DFT results

Calculations on the (100) surface of LaMnFeSi2 (space group I-4m2) (7.9 Å film) with MGGAC yield a work function φ of 3.78 eV.

Calculations on the (11-20) face of HfTiNi2Si2 (space group R3m) (9.9 Å thick film) with GAM yield a work function φ of 4.00 eV.

With HSE06, we obtain for the (110) face of NbFeIrAl (space group F-43m) (6.4 Å thick film) a work function φ of 4.66 eV.

With HSE06, we obtain for the (110) face of face-centered cubic zirconium (7.9 Å thick film) a work function φ of 3.12 eV. As measured, Zr (P63/mmc) has a work function of 4.05 eV (photoelectric measurement).

With r2SCAN, we obtain for the (110) face of TaNi2Al (space group Fm-3m) (6.3 Å thick film) a work function φ of 4.46 eV.

With PBEsol, we obtain for the (010) face of TiNbAl6 (space group C2/m) (7.6 Å thick film) a work function φ of 4.41 eV.

With HSE12s, we obtain for the (100) face of Y2HfGa2 (space group P4/mbm) (14.5 Å thick film) a work function φ of 3.26 eV.

With r2SCAN, we obtain for the (110) face of TaW5Mo4 (space group P4/mmm) (4.5 Å thick film) a work function φ of 4.60 eV.

With r2SCAN+rVV10, we obtain for the (100) face of PtPd3Ni4 (space group I4/mmm) (3.8 Å thick film) a work function φ of 4.96 eV.

Calculations on the (10-10) face of Hf3Ir2RhAl3 (space group P-62m) (12.4 Å thick film) with r2SCAN yield a work function φ of 4.22 eV.

Calculations on the (100) surface of HfMoGe (space group Pnma) (13.9 Å film) with HSE06 yield a work function φ of 3.11 eV.

Calculations on the (110) face of half-Heusler HfRhAs (6.4 Å thick film) with r2SCAN+SOC (remark: doubtful) yield a work function φ of 4.02 eV.

Calculations on the (10-10) face of Sc4Au3Ge (space group R-3m) (5.5 Å thick film) with PBEsol yield a work function φ of 3.56 eV.

With PBEsol, we obtain for the (100) face of LaRh2SbAs (space group P4/nmm) (8.8 Å thick film) a work function φ of 4.05 eV.

Calculations on a (110)-oriented film of Co4Cu (parent-cubic {210} orientation, thickness of about 12 Å, with replacement of the outermost cobalt by platinum) with r2SCAN yield a work function φ of 4.78 eV.

With r2SCAN, we obtain for the (100) face of BaPd2GeAs (space group I4/mmm) (4.4 Å thick film) a work function φ of 3.47 eV.

With PBEsol, we obtain for the (010) face of Zr4Co (space group Ibam) (12.6 Å thick film) a work function φ of 3.52 eV.

Calculations on the (001) face of PtAg8 (space group I4/mmm) (6.0 Å thick film) with SOGGA yield a work function φ of 4.47 eV.

With PBEsol, we obtain for a (100) film of FePd2Cu (about 8 Å thick ({110} on the underlying tetragonal axes), with Ni for the outermost Cu) a work function φ of 4.84 eV.

With EV93, we obtain for a (0001)-oriented film of calcium (approximately 13 Å thick, with Sr on the outermost Ca sites) a work function φ of 2.81 eV.

With HSE06, we obtain for the (100) surface of FeCoPtNi (space group I-4m2) (3.7 Å film) a work function φ of 4.28 eV.

Calculations on the (311) face of IrSn2 (space group Fm-3m) (3.8 Å thick film) with HSE06 yield a work function φ of 4.25 eV.

With r2SCAN+rVV10+SOC, we obtain for the (11-20) face of InSbSe2 (space group R-3m) (14.6 Å thick film) a work function φ of 4.16 eV.

Calculations on the (110) face of Ca5RhPd4 (space group P4/mmm) (7.4 Å thick film) with r2SCAN+SOC yield a work function φ of 3.33 eV.

With PBEsol, we obtain for the (010) face of VNb2TaO8 (space group Imm2) (3.4 Å thick film) (remark: not the ground state) a work function φ of 5.41 eV.

With PBEsol, we obtain for the (100) surface of Hf2Ta3VC6 (space group C2/m) (4.7 Å film) a work function φ of 3.76 eV.

With PBEsol, we obtain for a (110)-oriented film of MgIrZn (approximately 9 Å thick, with In on the outermost Mg sites) a work function φ of 4.68 eV.

With PBEsol, we obtain for the (100) face of Zr2Ta2WC5 (space group C2/m) (4.6 Å thick film) a work function φ of 4.70 eV.

Calculations on the (100) face of CuSn2 (space group Pnma) (5.3 Å thick film) with r2SCAN yield a work function φ of 4.24 eV.

With PBEsol, we obtain for the (001) face of IrSb2 (space group P2_1/c) (6.1 Å thick film) a work function φ of 4.23 eV.

With r2SCAN+D3(BJ)-ATM, we obtain for the (100) face of BaScAu (space group P4/nmm) (14.5 Å thick film) a work function φ of 2.48 eV.

Calculations on the (010) surface of LaYNiCu (space group Amm2) (5.6 Å film) with PBEsol yield a work function φ of 3.39 eV.